{"compound": "Li7Pb2", "space_group": "Cmmm", "system": "+0.75% strain applied along the [100] axis", "method": "PET-OMat-S (machine-learned potential)", "atomic volume [Å³ per atom]": 18.7, "observed": "unstrained Li7Pb2 (P-3m1): volume = 18.66 Å³/atom (diffraction)"}
{"compound": "CsRbH2", "space_group": "R-3m", "method": "PET-MAD-S 1.6 (machine-learned potential)", "atomic volume [Å³ per atom]": 29.3}
{"compound": "Cd2AsI", "space_group": "P3m1", "system": "[0001], [1-100] shear strain component = +4.5%", "method": "PBE+D3(BJ)", "energy difference ΔE with respect to the unstrained lattice [meV/atom]": 0.298, "shear stress τ [GPa]": 0.058}
{"compound": "EuSrTi2O6", "space_group": "I-42m", "system": "+2% equibiaxial strain in (100), other strain components zero", "method": "PBEsol", "magnetization M [μB per atom]": 0.68}
{"compound": "BeZnSTe", "space_group": "Cm", "system": "-1.6% biaxial strain in the (001) plane", "method": "PBEsol", "atomic volume [Å³ per atom]": 19.9}
{"compound": "Mn6IrPt", "space_group": "P-6m2", "system": "+1% biaxial strain parallel to (0001)", "method": "vdW-DF-C09", "calculated electronic band gap [eV]": 0.00}
{"compound": "W4Mo3", "space_group": "Fmm2", "method": "PBEsol", "atomic volume [Å³ per atom]": 15.6}
{"compound": "tetragonal TaNi3", "method": "PW91", "near-Fermi-level density of states (DOS, window half-width ≈ 0.2 eV) [states/eV per atom]": 0.374, "⟨vF⟩ [10⁵ m/s]": 4.386}